First-principles data

At the r²SCAN+SOC level, Ca2Pt4CuSi3 (P-4m2) shows a near-Fermi-level density of states (DOS, window half-width ≈ 0.4 eV) of 0.487 states/eV per atom.
According to HSE06, ordered AlAs$_{0.5}$Sb$_{0.5}$ (I-42d) has an a of 5.928 angstrom and a lattice parameter c of 11.81 angstrom.
According to GAM, SrCoAsO$_{6}$(11-20) (P312) (4.9 Å thick film) has an ionization energy of 6.84 eV.
At the HSE06 level, Hf$_{3}$Co$_{2}$Au$_{3}$ (P-62m) shows a near-Fermi-level density of states (DOS, window half-width ≈ 0.4 eV) of 0.425 states/eV per atom.
According to HSE06, YbNi2B2C (I4/mmm) has a calculated E$_{gap}$ of 0.00 eV. In experiments on it, the band gap is 0 eV (a metal, no gap).
At the r²SCAN level, a Ni dopant on a Cu site in AuCu$_{3}$ (P6$_{3}$/mmc) (1/18 substitution) shows an a of 5.276 angstrom, a lattice parameter c of 4.300 angstrom, an average distance from the dopant site to its 12 nearest neighbors of 2.621 angstrom and a volume change per atom of -0.437 %.
At the r²SCAN level, P substituting for O (5-fold site) in orthorhombic SrSnO3 (Pnma) (1 in 24) shows a substitutional energy of 7.30 eV.
According to EAM (force field), the (100) surface of WMo (P4/nmm) (8.9 Å film) has a surface formation energy of 2.37 J/m².
At the r²SCAN level, Cs$_{2}$SrZn$_{2}$Se$_{4}$(010) (C2/m) (8.4 Å thick film) shows an ionization energy of 4.15 eV.
According to GW (G₀W₀@PBE), ordered BaSe$_{0.5}$Te$_{0.5}$(100) (Pmmn) (11.9 Å thick film) has a calculated E$_{gap}$ of 2.83 eV.
At the N12-SX level, a sheet of RuInI6 (C2) (1 layer) shows an EA of 5.12 eV.
At the DD-PBE0 level, a neutral Fe vacancy in Ba$_{3}$CaFe$_{2}$O$_{9}$ (P-3m1) (30 atoms per supercell) (remark: doubtful: the moment doesn't fit the electron count, so bands are partly filled on this k-mesh) shows a total spin moment per cell of 1.498 μ_B and a maximum local spin moment of 2.428 μ_B.
At the M06 level, delafossite CuGaO$_{2}$ shows a calculated maximum bandgap in the neighbourhood of the Fermi energy of 3.363 eV and a calculated HOMO-LUMO gap of 3.363 eV. Experimentally, it has a band gap of 2.55 eV (powder, optical absorption).
According to r²SCAN+rVV10, wolframite-type MgMoO$_{4}$ has an electron effective mass m* of 1.80 m0.
At the PBEsol+D3(BJ) level, ordered Rb$_{2}$Al$_{2.5}$In$_{0.5}$ (Imm2) (remark: doubtful: it includes the strain energy of another functional's geometry) shows a formation energy per atom of 0.07 eV per atom.
According to r²SCAN, a Mg dopant on a W site in scheelite-type CaWO$_{4}$ (1/8 substitution) has a total spin moment per cell of 4 μ_B and a maximum local spin moment of 0.807 μ_B.